DFT results

GGA-PBE gives half-Heusler CoZrSb a volume of 19 Å³/atom.
CHGNet 0.3.0 (machine-learned potential) gives AlSc3N4 [C2/m] a volume of 11 Å³/atom.
PET-OMat-S (machine-learned potential) predicts that Zn2CdMg3O6 [Cm] has a volume of 13 Å³/atom.
GGA-PBE gives SnSi2Ge3 [Imm2] a volume of 25 Å³/atom.
GGA-PBEsol gives RuCoWZr3Si3 [Pm] a volume of 16 Å³/atom.
GGA-PBEsol predicts that IrCu2Al3 [Cmmm] has a volume of 13 Å³/atom.
GGA-PBEsol predicts that Sn3Si [I-42d] has a volume of 24 Å³/atom.
GGA-PBEsol predicts that VTiO4 [Cmmm] has a volume of 10 Å³/atom.
PBE+D3(BJ) predicts that Ba2Cl3F [Pmc21] has a volume of 27 Å³/atom.
GGA-PBE predicts that Mg3CaF8 [Pm-3m] has a volume of 11 Å³/atom.
PET-MAD-S 1.6 (machine-learned potential) gives Mo6W [C2/m] a volume of 16 Å³/atom.
PET-MAD-S 1.6 (machine-learned potential) predicts that VGe2Sb [R3m] has a volume of 20 Å³/atom.
PET-OMat-S (machine-learned potential) predicts that AlGaIrRu [P4mm] has a volume of 14 Å³/atom.
r²SCAN predicts that Cu5Ca [P6/mmm] has a volume of 15 Å³/atom.
Experiment gives Al (Fm-3m) a volume of 16.41 Å³/atom (diffraction). EAM (force field) predicts that hexagonal close-packed Al has a volume of 17 Å³/atom.
GFN1-xTB (tight binding) predicts that SiGe7 [R3] has a volume of 22 Å³/atom.